Simulation summary

Calculations on AgGaS2 (Ama2, No. 40) with PBE+D3 yield a volume of 21.7 Å³ per atom. In the lab, AgGaS2 (I-42d) shows a volume of 21.15 Å³/atom (diffraction).

Calculations on Tl3AsSe3 (R3m, No. 160) (under biaxial strain of +2% in the (10-10) plane) with PBE yield a lattice constant c of 7.421 angstrom, a calculated density of 6.875 g/cm3, an average nearest-neighbor distance of 2.738 angstrom, a shortest bond length from Se to its first coordination sphere of 2.427 angstrom, a first-shell Se bond distance (max.) of 2.433 angstrom and a strain perpendicular to the (10-10) plane of -2.472 %. In the lab, unstrained Tl3AsSe3 (R3m) shows a = 9.8, c = 7.08 Å and a density of 7.83 g/cm³.

With HSE06, we obtain for AlBN2 (P-6m2) a calculated VBM–CBM gap of 3.64 eV.

With GFN1-xTB (tight binding), we obtain for AlB3N2As2 (R3m, No. 160) (remark: doubtful: the gap is so narrow that the bands may be crossed or inverted) a calculated VBM–CBM gap of 0.14 eV.

Calculations on open-framework Si (Si24) (Cmcm) (-2.25% biaxial strain in the (001) plane) with spline MEAM (force field) yield an energy relative to the unstrained structure of 15.57 meV per atom and a mean in-plane normal stress in the tension-positive convention of -5.126 GPa.

With PBE, we obtain for Ru (Fm-3m, No. 225) a near-Fermi-level density of states (DOS, window half-width ≈ 0.2 eV) of 1.052 states/eV per atom and an average Fermi velocity of 6.952 10⁵ m/s.

With r2SCAN, we obtain for ordered Hf0.25Zr0.25Ti0.5O2 (C2/m, No. 12) an average electron effective mass of 0.98 mₑ.

Calculations on Cu2AlSn (P-6m2, No. 187) with LDA yield a ΔE_f of -0.06 eV atom⁻¹.

With GFN1-xTB (tight binding), we obtain for ordered Sn0.1Si0.9 (I-4m2, No. 119) (uniaxial [001] strain of +1%) an energy relative to the unstrained structure of 0.591 meV per atom and a σ_uniaxial (tensile > 0) of 0.836 GPa.

With AM05, we obtain for Zr2WC3 (I4/mmm, No. 139) (remark: doubtful: it includes the strain energy of another functional's geometry) a ΔE_f of -0.51 eV atom⁻¹.

Calculations on Zr3Nb2WN6 (Cmmm, No. 65) with PET-OMat-S (machine-learned potential) yield a volume of 11.4 Å³ per atom.

With PET-MAD-S 1.6 (machine-learned potential), we obtain for HfZrGe2O8 (I-4) (-0.5% uniaxial strain along [110]) a volume of 10.4 Å³ per atom.

Calculations on GeSi2O6 (C222) (+1.6% biaxial strain in the (010) plane, other dimensions held) with PBEsol yield an average electron effective mass of 0.53 mₑ.

With GFN1-xTB (tight binding), we obtain for Co3NiSi8 (C2/m, No. 12) (uniaxial [100] strain of +1%) a volume of 13.9 Å³ per atom.

With PBEsol, we obtain for ZrSi5N8 (F-43m, No. 216) a calculated density of 4.431 g/cm3, an average nearest-neighbor distance of 1.860 angstrom, an a-axis length of 8.017 angstrom and a mean Zr-site bond distance (CN = 4) of 1.976 angstrom.

With PBE, we obtain for LiPbAs (P4_2/mmc, No. 131) a volume of 28.8 Å³ per atom.